{"compound": "Si: the Si(001) surface with 1 B, 2 Cl and 3 Si added, structure 1754ae", "method": "PBEsol", "energy from the start [eV]": -0.39}
{"compound": "Na3ScV2O8", "space_group": "#12", "method": "HSE06 hybrid DFT", "calculated least direct gap [eV]": 4.81}
{"compound": "CaHgO2", "space_group": "#166", "method": "r2SCAN+rVV10", "volume [Å³ per atom]": 17.0}
{"compound": "InRh3V4O16", "space_group": "#10", "method": "r2SCAN meta-GGA", "formation energy [eV per atom]": -1.96}
{"compound": "GaP:Zn (35% GaAs, [Zn] = 10^19.3 cm⁻³, growth temperature 1000 °C, anion share 0.45)", "method": "r2SCAN", "remark": "in holes, at the solubility limit", "log10 of the doping limit per cm³": 20.49}
{"compound": "K4NaAlO4", "space_group": "#23", "system": "site: K", "method": "r2SCAN+U ΔSCF estimate", "estimated depth of Eu²⁺'s 5d level below the conduction band [eV]": 0.49}
{"compound": "Ni3OsP2", "space_group": "#115", "method": "r2SCAN meta-GGA", "density [g/cm³]": 9.56, "energy above competing phases [meV/atom]": 16, "cohesive energy [eV/atom]": 5.26, "states at Fermi level [per eV per atom]": 0.42}
{"compound": "VRhSb", "space_group": "Pnma", "method": "r2SCAN meta-GGA", "formation energy [eV per atom]": -0.38}
{"compound": "LuCo2B2C", "space_group": "I4/mmm", "method": "r2SCAN meta-GGA", "largest atomic moment [μB]": 0.95, "magnetisation [T]": 0.00, "size of the spin polarisation at Fermi level [%]": 0.0, "lead of parallel spins over the best other order [meV per magnetic atom]": -29}
{"compound": "TiN on 1.8 nm HfO2 and 0.7 nm SiO2, cap plane with 1 Al and 2 Zr, oxygen plane with 3 vacant, contact plane with 4 vacant, second plane with 2 O", "method": "PBE", "threshold voltage [V]": -0.139, "log10 of the gate leakage [A/cm²]": -2.03, "effective work function [eV]": 4.07, "work of separation [J/m²]": 7.62}
{"compound": "SiO2 of TON topology incorporating 8 CF2 bridging units", "method": "r2SCAN-D4", "stiffness under even strain [GPa]": 48.2, "binding of H2O [kJ/mol]": 35.1}
{"compound": "LiCuTiF6", "space_group": "#149", "method": "r2SCAN meta-GGA", "calculated band gap [eV]": 0.77}
{"compound": "GeSiO4", "space_group": "I41md", "method": "r2SCAN meta-GGA", "magnetic moment [μB per atom]": 0.00}
{"compound": "(0 2 1)-oriented MgHF surface", "space_group": "#31", "method": "r2SCAN+rVV10", "surface energy [J/m²]": 0.81}
{"compound": "LiCdBO3", "space_group": "#174", "method": "a hybrid's calculation of manganese's light (HSE06 ΔSCF on r2SCAN+U's structure, scaled to measurement)", "energy of Mn²⁺'s emission [eV]": 1.78}
{"compound": "CH3|Si4|CH3 with 5.5×10¹² electrons per cm²", "method": "r2SCAN meta-GGA", "Stark shift of the gap [meV]": -41, "gate voltage [V]": 2.18, "capacitance-equivalent thickness [nm]": 1.80}
{"compound": "PrNiAs2", "space_group": "#67", "method": "r2SCAN meta-GGA", "volume [Å³ per atom]": 20.1}
{"compound": "BaY2NiO5", "space_group": "#127", "method": "HSE06 hybrid DFT", "calculated least direct gap [eV]": 4.51, "measured": "BaY2NiO5 (Immm): band gap = 2.3 eV (photoemission and inverse photoemission)"}
{"compound": "K2BaO2", "space_group": "#115", "method": "HSE06 hybrid DFT", "calculated band gap [eV]": 3.40}
{"compound": "Ag2TeS3", "space_group": "Cc", "method": "HSE06 hybrid DFT", "calculated band gap [eV]": 2.27}
{"compound": "LaPtPb", "space_group": "#189", "method": "r2SCAN+rVV10", "magnetic moment [μB per atom]": 0.00}
{"compound": "Rh4As2P3Te3", "space_group": "#1", "method": "r2SCAN meta-GGA", "magnetic moment [μB per atom]": 0.00}
{"compound": "Rb7Al3O8", "space_group": "I-4m2", "method": "r2SCAN meta-GGA", "density [g/cm³]": 3.51, "energy above competing phases [meV/atom]": 311, "cohesive energy [eV/atom]": 4.10}
{"compound": "In4P3As on +0.5%-strained In4As3Sb (cation first)", "method": "DFT (PBEsol)", "size of the barrier's strain [%]": 4.99}